{"compound": "monoclinic tin oxide (Sn3O4)", "space_group": "P2_1/c", "method": "HSE12s", "calculated band gap [eV]": 2.42, "measured": "Sn3O4 (P21/c): band gap = 2.46 eV (powder, nanostructure, UV-vis diffuse reflectance)"}
{"compound": "monoclinic Be2Sn2P3Sb", "space_group": "C2", "method": "optB88-vdW", "calculated band gap [eV]": 0.43}
{"compound": "K3NaO2", "space_group": "P-4m2", "method": "HSE", "calculated band gap [eV]": 2.96}
{"compound": "monoclinic vanadium carbide (V6C5)", "space_group": "C2/m", "system": "in the Nb6C5 lattice", "method": "GGA-PBEsol", "calculated band gap [eV]": 0.00, "measured": "unstrained V6C5 (phase not stated): band gap = 0 eV (metallic, no gap)"}
{"compound": "orthorhombic molybdenum indium oxide (MoInO4)", "space_group": "Cmmm", "method": "PBEsol+DMFT", "calculated band gap [eV]": 0.40}
{"compound": "monoclinic SnGeTi2O6", "space_group": "Pm", "method": "r2SCAN+rVV10", "calculated band gap [eV]": 2.45}
{"compound": "monoclinic InGa3P2As2", "space_group": "Pm", "system": "in the InGa3P2Sb2 lattice", "method": "HSE", "calculated band gap [eV]": 0.40}
{"compound": "rhombohedral SnGe2C", "space_group": "R3m", "method": "HSEsol", "calculated band gap [eV]": 0.00}